Calculated properties

AM05 predicts that Ag3SbTe4 (space group I-42m) has a formation energy of 0.14 eV/atom. DFT (r2SCAN) gives Ti<sub>2</sub>TaAl<sub>5</sub> (space group Pmmm, #47) a formation energy of -0.42 eV/atom. DFT-PBEsol predicts that Pb<sub>3</sub>CdSeTe<sub>3</sub> (space group Amm2, #38) has a formation energy of -0.36 eV/atom. PET-OMAD-S (machine-learned potential) gives PbSnTe<sub>2</sub> (space group R-3m, #166) a formation energy of -0.33 eV/atom. DFT-PBEsol gives In3GaP3Sb (space group Cm) a formation energy of -0.15 eV/atom. r2SCAN+D3(BJ) predicts that VSbO<sub>5</sub> (space group P4/nmm, #129) has a formation energy of -1.77 eV/atom. SevenNet-l3i5 (machine-learned potential) predicts that CdMg2O3 (space group P-3m1) has a formation energy of -2.10 eV/atom. hybrid DFT (HSE06) predicts that Y3IrCu2Al3 (space group P-62m) (remark: doubtful: it includes the strain energy of another functional's geometry) has a formation energy of -0.66 eV/atom. hybrid DFT (HSE06) predicts that LiHgSeI (space group R3m, #160) has a formation energy of -0.84 eV/atom. BEEF-vdW predicts that MnPd<sub>2</sub> (space group C2/m, #12) (remark: not the ground state; doubtful: it includes the strain energy of another functional's geometry) has a formation energy of -0.26 eV/atom. DFT (r2SCAN) predicts that Ba<sub>2</sub>Ag<sub>2</sub>CoO<sub>2</sub>Se<sub>2</sub> (space group I4/mmm, #139) (remark: doubtful: it relaxed to a cell whose proportions differ from the given one's by over 8%) has a formation energy of -1.48 eV/atom. r2SCAN+rVV10 predicts that W<sub>3</sub>Co (space group Pm-3n, #223) has a formation energy of 0.19 eV/atom. optB88-vdW predicts that Nb<sub>3</sub>Ru<sub>4</sub>Al (space group I4/mmm, #139) has a formation energy of -0.39 eV/atom. hybrid DFT (HSE06) predicts that ZrVGa (space group P4/nmm, #129) has a formation energy of -0.45 eV/atom. hybrid DFT (HSE06) gives AlPdNiIn (space group F-43m, #216) a formation energy of -0.57 eV/atom. DFT (r2SCAN) gives GaAlAs<sub>2</sub>Sb<sub>4</sub> (space group Cm, #8) a formation energy of 0.02 eV/atom. DFT (r2SCAN) predicts that Bi2TeS3 (space group P1) has a formation energy of -0.28 eV/atom. r2SCAN+D3(BJ) gives Na<sub>2</sub>InGaTe<sub>4</sub> (space group I-4, #82) (remark: doubtful: it includes the strain energy of another functional's geometry) a formation energy of -0.71 eV/atom. r2SCAN+D3(BJ)-ATM+SOC predicts that Sb<sub>4</sub>AlN<sub>5</sub> (space group I-4m2, #119) has a formation energy of 0.41 eV/atom. hybrid DFT (HSE06) gives MgMnO<sub>2</sub> (space group P4/mmm, #123) (remark: not the ground state) a formation energy of -2.29 eV/atom. hybrid DFT (HSE06) predicts that AlSnSeS (space group Ima2, #46) has a formation energy of -0.71 eV/atom. DFT (r2SCAN) predicts that In4AlBi3Sb2 (space group No. 5) has a formation energy of -0.14 eV/atom. r2SCAN+SOC predicts that Ti3Au (space group Cmcm) has a formation energy of -0.32 eV/atom. r2SCAN+D3(BJ) gives ScInN2 (space group P4/nmm) a formation energy of -1.11 eV/atom. WC predicts that AgGaSe<sub>2</sub> (space group P-4m2, #115) (remark: doubtful: it includes the strain energy of another functional's geometry) has a formation energy of -0.37 eV/atom. When AgGaSe2 (I-42d) is measured, the formation enthalpy is -239.4 kJ/mol (298 K, EMF). DFT (r2SCAN) gives RbSr<sub>2</sub>O<sub>6</sub>I (space group R-3, #148) a formation energy of -1.90 eV/atom. N12 predicts that TiPd<sub>2</sub> (space group I4/mmm, #139) has a formation energy of -0.58 eV/atom. rMS-RPBEl predicts that LaPd<sub>2</sub>Al<sub>3</sub> (space group P6/mmm, #191) has a formation energy of -0.88 eV/atom. DFT-PBEsol predicts that MgPb<sub>2</sub>Fe<sub>2</sub>S<sub>5</sub> (space group R3m, #160) has a formation energy of -0.47 eV/atom. r2SCAN+rVV10 gives RbIn<sub>4</sub>I<sub>5</sub> (space group I4/m, #87) a formation energy of -0.91 eV/atom. hybrid DFT (HSE06) gives Ba2SiGeO6 (space group P21) (remark: doubtful: it includes the strain energy of another functional's geometry) a formation energy of -2.72 eV/atom. PBEsol+SOC gives NaAlH<sub>4</sub> (space group Cmcm, #63) (remark: doubtful: it includes the strain energy of another functional's geometry) a formation energy of -0.12 eV/atom. Measurements on NaAlH4 (I41/a) find a formation enthalpy of -116 kJ/mol.